Simulation summary

InAl3C3 in P-6m2, no. 187, ε_[1-100] = +0.75%, uniaxial | GGA-PBEsol | avg. transverse strain εT -0.252 %
spinel Zr3N4 | WC | volume per atom 13.3 Å3/atom; vs experimental value: Zr3N4 (I-43d): volume = 10.94 Å³/atom (diffraction)
GaAlAsBi in I212121, no. 24, same cell size and shape as GaAlAsSb | PET-OMAD-S (machine-learned potential) | bulk modulus 63 GPa
InAgO in Cmme, no. 67 | LDA | density 7.706 g/cm3 | mean nearest-neighbour distance 2.130 Å | lattice constant a 6.720 Å | b lattice parameter 8.642 Å | length of lattice vector c 3.543 Å | mean distance d_avg of the 2 nearest atoms from the Ag site 2.081 Å
damiaoite (PtIn2), biaxially strained by +1% in the (001) plane | GGA-PBEsol | density 10.81 g/cm3 | mean nearest-neighbour distance 2.768 Å | shortest Pt–X distance (X in the first shell) 2.768 Å | longest Pt–neighbour distance in the first coordination sphere 2.768 Å | strain component in the direction normal to (001) -1.172 %; vs experimental value: unstrained PtIn2 (damiaoite, Fm-3m): density = 10.94 g/cm³
PdNiGe4 in R-3m, no. 166 | r²SCAN | formation energy -0.12 eV/atom
Ag5CuSn2 in Pm, no. 6, ε_[010] = -1%, uniaxial | r²SCAN | DOS near EF (about ±0.4 eV) 0.254 states/eV per atom | total energy per atom referenced to zero strain 0.395 meV per atom | applied uniaxial stress (σ > 0 for tension) -0.914 GPa
CdCl2, free-standing 2D crystal, +3% in-plane uniaxial strain perpendicular to the shortest lattice vector | GGA-PBEsol (remark: without LO-TO splitting) | highest Γ-point phonon frequency 230 cm-1
RuPtS4 in Cmmm, no. 65, at p = 3 GPa | GGA-PBEsol | lattice constant a 7.440 Å | b lattice parameter 7.485 Å | length of lattice vector c 3.695 Å | density 6.849 g/cm3 | mean nearest-neighbour distance 2.300 Å | shortest Ru–X distance (X in the first shell) 2.281 Å
GeSi2O6 in C222, no. 21 | LDA (remark: doubtful) | hole eff. mass (directional harmonic avg.) 2.801 m_e
MgCdSnO3 in P3m1, no. 156 | HSE | computed minimum vertical band gap 1.092 eV
ordered Hf0.5Zr0.5Ge0.5Si0.5O4 in I-4, no. 82 | GGA-PBE | computed bandgap energy 4.12 eV
CoCuAl3 in I4mm, no. 107 | PET-OMat-S (machine-learned potential) | formation energy -0.29 eV/atom
ordered Hf0.25Ti0.75Si in Pmmm, no. 47, ε_[010] = -1%, uniaxial | GGA-PBEsol | longest Si–neighbour distance in the first coordination sphere 2.880 Å | avg. transverse strain εT 0.314 %
PtSi in Fm-3m, no. 225 | GGA-PBEsol | volume per atom 15.6 Å3/atom; vs experimental value: PtSi (Pnma): volume = 14.95 Å³/atom (diffraction)
WTaTe4 in P-6m2, +3% biaxial strain in the (0001) plane, other dimensions held | GGA-PBEsol | DOS near EF (about ±0.2 eV) 0.511 states/eV per atom
ordered Sn0.25Ge0.25Si0.5O2 in P2/m, no. 10, (001) in-plane biaxial strain of +1.5%, no out-of-plane cell relaxation | rigid-ion Morse (force field) | total energy per atom referenced to zero strain 8.187 meV per atom | mean in-plane normal stress in the tension-positive convention 9.004 GPa
SnPtS4 in C2/m, no. 12, biaxially strained by +3% in the (001) plane | PBE+D3(BJ) | computed bandgap energy 0.63 eV
cubic perovskite CaHfO3 in Pm-3m, no. 221, at p = 12 GPa | GGA-PBE | effective mass of electrons 0.50 m_e
GaBNP in P3m1, no. 156, at p = 4 GPa | vdW-DF-C09 | DOS near EF (about ±0.2 eV) 0.159 states/eV per atom | Fermi-surface average of vF 12.12 10⁵ m/s
SrBiO3 in P21/c, no. 14, biaxially strained by +4.5% in the (001) plane | r²SCAN | longest Bi–neighbour distance in the first coordination sphere 2.431 Å | strain component in the direction normal to (001) -2.868 %
BaTeF6 in Fdd2, no. 43, ε_[010] = +1%, uniaxial | GGA-PBEsol | volume per atom 15.9 Å3/atom; vs experimental value: unstrained BaTeF6 (Fdd2): volume = 16.11 Å³/atom (diffraction)
PtVGeSi in Pm, -1.5% biaxial strain in the (001) plane | rev-vdW-DF2 | volume per atom 15.2 Å3/atom
HfPtS4 in P3m1, no. 156 | r²SCAN+D3(BJ) | elastic stiffness coefficient c33 35.93 GPa | elastic stiffness coefficient c44 9.54 GPa | Poisson's ratio νH in the Hill approximation 0.247
Cu2ZnZrS4 in I-42m, no. 121, ε_[001] = -0.75%, uniaxial | PET-OMat-S (machine-learned potential) | volume per atom 20.2 Å3/atom
ScTeCl, sheet | HSEsol | ionisation energy 7.61 eV
SnGe2Se3 in P3m1, no. 156 | PET-MAD-S 1.6 (machine-learned potential) (remark: doubtful: it relaxed to a cell whose proportions differ from the given one's by over 8%) | elastic stiffness coefficient c44 29.55 GPa | Poisson's ratio νH in the Hill approximation 0.233 | aggregate compressional wave velocity VP 3.086 km s⁻¹ | polycrystalline transverse sound velocity 1.820 km s⁻¹ | Debye temperature derived from elastic moduli 204.5 K
HfTlAlAs2 in P-4m2 | GGA-PBEsol | density 7.137 g/cm3 | mean nearest-neighbour distance 2.725 Å | lattice constant a 4.056 Å | length of lattice vector c 7.915 Å | mean distance d_avg of the 8 nearest atoms from the Hf site 2.758 Å
CrAsSe4, sheet, -1.5% biaxial strain in its plane | LDA | work function φ 5.53 eV
WGeSi in I4mm, no. 107, biaxially strained by +1.5% in the (001) plane | revPBE | DOS near EF (about ±0.2 eV) 0.163 states/eV per atom | Fermi-surface average of vF 4.573 10⁵ m/s | total energy per atom referenced to zero strain 8.492 meV per atom | mean in-plane normal stress in the tension-positive convention 6.053 GPa
Ge4Se3Te in P4mm | r²SCAN | effective mass of electrons 0.18 m_e
ordered MoS0.25Se1.75 in Pm, no. 6, +2% axial strain along [100] at fixed cross-section | PBE0@PBE | computed minimum vertical band gap 2.374 eV